Calculated properties

We ran r2SCAN on orthorhombic BiSm₃O₇ (space group Amm2) and found that its static εr is 30. When Na3F5 (space group P-3m1) is calculated with r2SCAN, the static εr is 6. When Sr2LaNbO6 (space group P21) is calculated with r2SCAN, the static εr is 28. Experiment gives Sr(La0.5Nb0.5)O3 (alloy, P21/c) a static permittivity of 37 (ceramic, microwave). We ran r2SCAN on chalcopyrite AlCuS₂ and found that its static εr is 8. In the lab, it shows a static permittivity of 7. We ran r2SCAN on tetragonal BaNaTeF (space group P4/nmm) and found that its static εr is 10. We ran r2SCAN+rVV10 on rhombohedral ScKS₂ (space group R-3m) and found that its static εr is 13. When monoclinic BaN₃Cl (space group P2₁/m) is calculated with r2SCAN+rVV10, the static εr is 7. When trigonal ScCuS₂ (space group P3m1) is calculated with r2SCAN, the static εr is 18. When monoclinic W₄Na₂O₁₃ (space group C2) is calculated with r2SCAN, the static εr is 17. In experiments on W4Na2O13 (P-1), the static permittivity is 11.2 (ceramic, microwave frequency). When trigonal ScLiS₂ (space group P-3m1) is calculated with r2SCAN+rVV10, the static εr is 18. When SiAsBr (space group P21/m) is calculated with r2SCAN+rVV10, the static εr is 7. We ran r2SCAN+rVV10 on orthorhombic ZnBi₂Cs₂S₅ (space group Pnma) and found that its static εr is 27. When monoclinic Al₂Pb₂O₅ (space group C2/c) is calculated with r2SCAN, the static εr is 24. We ran HSE06 on orthorhombic ZnCsPO₄ (space group Pna2₁) and found that its static εr is 8. We ran r2SCAN on LiZnSb (space group F-43m) and found that its static εr is 18. We ran r2SCAN+rVV10 on calcite-type AlBO₃ and found that its static εr is 8. We ran r2SCAN on Rb5LaO4 (space group Pmmn) and found that its static εr is 8. We ran r2SCAN+rVV10 on Sr4BN3F2 (space group R-3m) and found that its static εr is 14. When rhombohedral Sn₃KSbTe₅ (space group R3m) is calculated with r2SCAN+rVV10, the static εr is 126. We ran r2SCAN on K2NiF4-type ZnRb₂F₄ (space group I4/mmm) and found that its static εr is 7. We ran r2SCAN on monoclinic TaPmO₄ (space group C2/c) and found that its static εr is 20. When trigonal PbF₂ (space group P-3m1) is calculated with r2SCAN+rVV10, the static εr is 51. Experimentally, PbF2 (cubic, Fm-3m) has a static permittivity of 29.3. When rhombohedral GeS (space group R3m) is calculated with r2SCAN, the static εr is 9. Experimentally, GeS (Pnma) has a static permittivity of 25.1 (along c). We ran r2SCAN+rVV10 on orthorhombic ordered Hg₀.₅Cd₀.₅S (space group Ibam) and found that its static εr is 10. When monoclinic BeKBO₃ (space group Cc) is calculated with r2SCAN+rVV10, the static εr is 6. We ran r2SCAN on GaAlV2O8 (space group Cm) and found that its static εr is 27. When orthorhombic Sc₃ErO₆ (space group I2₁2₁2₁) is calculated with r2SCAN, the static εr is 15. When trigonal ThLi₂P₂ (space group P-3m1) is calculated with HSE06+D3, the static εr is 19. When anatase-type SnO₂ is calculated with r2SCAN+rVV10, the static εr is 9. In the lab, SnO2 (cassiterite, P42/mnm) shows a static permittivity of 14 (natural mineral, dielectric-liquid separation method). When LiRaF3 (space group Pm-3m) is calculated with r2SCAN, the static εr is 13. When Na3BN2 (space group I4/mmm) is calculated with r2SCAN, the static εr is 14. We ran r2SCAN on tetragonal ScCsF₄ (space group P4/mmm) and found that its static εr is 12.